With PBEsol, we obtain for Mg4TeO7 in R3, no. 146 (remark: doubtful) a reciprocal of the direction-averaged inverse hole effective mass of 2.723 m0.
Calculations on epsilon-InSe with vdW-DF3-opt2 (remark: without LO-TO splitting) yield a highest Γ-point phonon frequency of 219 cm⁻¹. Measurements on InSe (P-6m2) find a highest zone-centre phonon of 226 cm⁻¹ (Raman scattering).
Calculations on Cd2Zn6S5Se3 in P3m1, no. 156 with PET-OMat-S (machine-learned potential) yield a volume per atom of 23 Å³/atom.
With PBEsol, we obtain for CaScCu2Al2 in P-3m1, no. 164 a basal-plane resistivity scaling figure of merit (ρ_0λ) of 13.85 10⁻¹⁶ Ω m², a c-axis resistivity–mean free path product of 18.10 10⁻¹⁶ Ω m², a VRH Poisson's ratio of 0.230, a longitudinal wave speed c_L in a polycrystal of 5.642 km/s, a speed of sound (shear waves, polycrystal) of 3.340 km/s and an elastic-constant Debye temperature T_D of 415.1 K.